crystal; symmetry; system; method; remark; result; measured
GeWSSe3; Pm; -; r2SCAN+rVV10; -; "calculated density 6.522 g/cm^3; mean nearest-neighbour (NN) spacing 2.415 angstrom; unit-cell parameter a 5.888 angstrom; unit-cell parameter b 3.488 angstrom; c lattice constant 6.517 angstrom; conventional unit cell angle β 91.53 °"; -
Cs2AgCuBr6; I4/mmm; +2% biaxial strain in the (001) plane; HSE06 hybrid DFT; doubtful; theoretical Eg (direct) 0.541 eV; -
In4AlP4As; I-4m2; -; DFT (PBEsol); -; mh* (harmonic average over directions) 0.144 m_e; -
C5H5NO3; Pnma; -; r2SCAN+D3(BJ); -; mean atomic volume 9.5 Å³ per atom; volume = 10.29 Å³/atom (293 K, diffraction)